CoAgCu2 in P-6m2, (11-20) surface, 7.8 Å film
functional: vdW-DF-C09
electron work function: 4.29 eV

ordered Ge0.5Si0.5O2 in P-42_1m, tetragonal, (001) surface, film 16.7 angstroms in thickness
functional: LDA
remark: doubtful: it includes the strain energy of another functional's geometry
γ_surf: 2.96 J/m2

CdZn2O3 in P3m1, trigonal, (11-20) surface, film 5.1 angstroms in thickness
functional: PBEsol+D3
calculated band gap: 1.33 eV

tin dioxide, sheet
functional: GGA-PBE
ionization potential: 8.33 eV

ferroelectric SnPS3, neutral tin vacancy (V_Sn) (9-fold site), 40-site supercell
functional: LDA
calculated largest E_g near the Fermi energy: 1.203 eV
calculated highest occupied to lowest unoccupied eigenvalue gap: 0.756 eV

VMoGe4 in P2_1/m, monoclinic, (010) surface, film 6.9 angstroms in thickness
functional: GGA-PBE
γ_surf: 1.60 J/m2

ordered BiSbTe2.5Se0.5 in P1, triclinic, neutral antimony vacancy (V_Sb) (site 2 of 2), 30-site supercell
functional: GGA-PBE
average outward relaxation of the first-neighbor shell around the defect: 0.099 Å
largest displacement of a host atom: 0.611 Å

Mg3ZnO4 in P4/mmm, (110) surface, 6.3 Å film
functional: GGA-PBE
remark: doubtful: it includes the strain energy of another functional's geometry
γ_surf: 0.90 J/m2

α-lead(II) oxide, sheet, 1-layer
functional: LDA
ionization potential: 4.93 eV

rhombohedral germanium selenide
functional: HSE06@PBE
calculated band gap: 0.40 eV
lab value: GeSe (Pnma): band gap = 1.0 eV (single crystal, optical absorption)

L12 PdAu3, (111) surface, film 4.7 angstroms in thickness
functional: GGA-PBE
remark: doubtful: it includes the strain energy of another functional's geometry
γ_surf: 0.84 J/m2

TiPdSi2 in P2_1/m, monoclinic, (010) surface, film 3.5 angstroms in thickness
functional: GGA-PBEsol
DOS within ~0.2 eV of E_F: 0.786 states/eV per atom